| Formula | Symmetry | Case | Theory | Remark | Result | experimental value |
|---|---|---|---|---|---|---|
| Cs4CdNi3F12 | R-3m, No. 166 | - | r2SCAN meta-GGA | - | largest spin moment on one atom 1.748 μB | - |
| PbHf3Se8 | Cmmm | -1.5% uniaxial strain along [010] | SevenNet-l3i5 (machine-learned potential) | - | energy relative to the unstrained cell 1.549 meV/atom; uniaxial stress, positive in tension -1.180 GPa | - |
| cristobalite-type BPO4 | I-4 | +0.5% uniaxial strain along [100] | GW (G₀W₀@PBEsol) | - | theoretical band gap 10.59 eV | - |
| beryllium monoxide | P4_2/mnm, No. 136 | -2% (001) biaxial strain | DFT (PBEsol) | - | lattice constant a 4.522 Å; lattice constant c 2.720 Å; density 2.987 g/cm³; mean distance to the nearest neighbour 1.610 Å; shortest distance from O to its first shell of neighbours 1.610 Å; longest distance from O to its first shell of neighbours 1.653 Å | unstrained BeO (rutile, P42/mnm): density = 2.69 g/cm³ (high-temperature form, above about 2050 C); unstrained BeO (β, P42/mnm): a = 4.75, c = 2.74 Å |
| Mg2Cd2HgS5 | R3m, No. 160 | - | PBE+D3(BJ) | - | hole mass (harmonic mean over directions) 0.359 m_e | - |
| HfZrGe2O8 | I-4, No. 82 | -0.75% (001) biaxial strain | DFT (PBEsol) | - | lattice constant a 4.823 Å; lattice constant c 10.57 Å; density 7.332 g/cm³; mean distance to the nearest neighbour 1.832 Å; shortest distance from Hf to its first shell of neighbours 2.112 Å; longest distance from Hf to its first shell of neighbours 2.249 Å | - |
| TiSi2O6 | C2, No. 5 | +0.8% (001) biaxial strain | PET-MAD-S 1.6+D3(BJ) (machine-learned potential) | - | energy relative to the unstrained cell 0.350 meV/atom; mean in-plane stress, positive in tension 0.488 GPa | - |
| MnRu3B2C2 | P-6m2, No. 187 | - | DFT (PBE) | doubtful | net moment 0.19 μB/atom | - |
| Mo2SSe2Te | P3m1, No. 156 | -1.5% (0001) biaxial strain | PBE+D3(BJ) | - | volume 19.6 Å³/atom | - |
| cubic perovskite lead(II) titanate | - | - | optB88-vdW | - | volume 12.6 Å³/atom | PbTiO3 (P4mm): volume = 12.67 Å³/atom (158 K, diffraction) |
| Mg2CdZnS4 | Pm, No. 6 | - | DFT (PBEsol) | - | theoretical smallest direct gap 2.000 eV | - |
| L10 iron platinum | - | - | DFT-LDA | - | net moment 1.59 μB/atom | net moment = 1.7 μB/atom |
| Si5GeN8 | Cc, No. 9 | biaxially strained by +2% in the (001) plane, cell otherwise fixed | r2SCAN meta-GGA | - | mean distance to the nearest neighbour 1.753 Å; shortest distance from N to its first shell of neighbours 1.731 Å; longest distance from N to its first shell of neighbours 1.866 Å | - |
| CdTiO3 | Imma | - | DFT-LDA | - | volume 10.7 Å³/atom | CdTiO3 (Pna21): volume = 11.03 Å³/atom (diffraction) |
| WCoGe2Si2 | P4/mmm, No. 123 | - | MACE-MPA-0 (machine-learned potential) | - | elastic constant C44 84.16 GPa; Poisson's ratio (Hill average) 0.279; longitudinal speed of sound in a polycrystal 5.704 km/s; transverse speed of sound in a polycrystal 3.160 km/s; elastic Debye temperature 439.3 K | - |
| orthorhombic perovskite sodium trifluorozincate | - | - | DFT (PBEsol) | doubtful | hole mass (harmonic mean over directions) 1.554 m_e | - |
| hexagonal lanthanum sesquioxide | P-3m1, No. 164 | +3% (0001) biaxial strain | r2SCAN meta-GGA | without LO-TO splitting | top optical phonon 435 cm-1 | unstrained La2O3 (P-3m1): highest zone-centre phonon = 408 cm⁻¹ (single crystal, Raman spectroscopy) |
| CdSnO2 | P4mm | - | MACE-MPA-0+D3(BJ) (machine-learned potential) | - | energy of formation -1.16 eV/atom | - |
| SnGeO4 | Pmn2_1, No. 31 | - | DFT (PBEsol) | - | longest distance from Sn to its first shell of neighbours 2.079 Å | - |
| MgCd2Te3 | P3m1 | +2.4% uniaxial strain along [11-20], other dimensions held | HSE06@PBE | - | theoretical smallest direct gap 1.678 eV | - |
| YCoGe5 | P4/mmm | - | DFT (PBE) | - | density 6.693 g/cm³; mean distance to the nearest neighbour 2.643 Å; lattice constant a 4.241 Å; lattice constant c 7.049 Å; mean distance from the Ge site to its first shell of neighbours 2.793 Å | - |
| monoclinic zirconium(IV) oxide | P2_1/c, No. 14 | under uniaxial strain of -0.75% in the [010] direction | PET-MAD-S 1.6 (machine-learned potential) | - | volume 11.8 Å³/atom | unstrained ZrO2 (P21/c): volume = 11.74 Å³/atom (diffraction) |
| Pb6SeTe5 | C2/m, No. 12 | - | PET-OMAD-S (machine-learned potential) | - | volume 32.6 Å³/atom | - |
| Ge2Pb5C | Pm, No. 6 | - | DFT (PBE) | - | theoretical band gap 0.00 eV | - |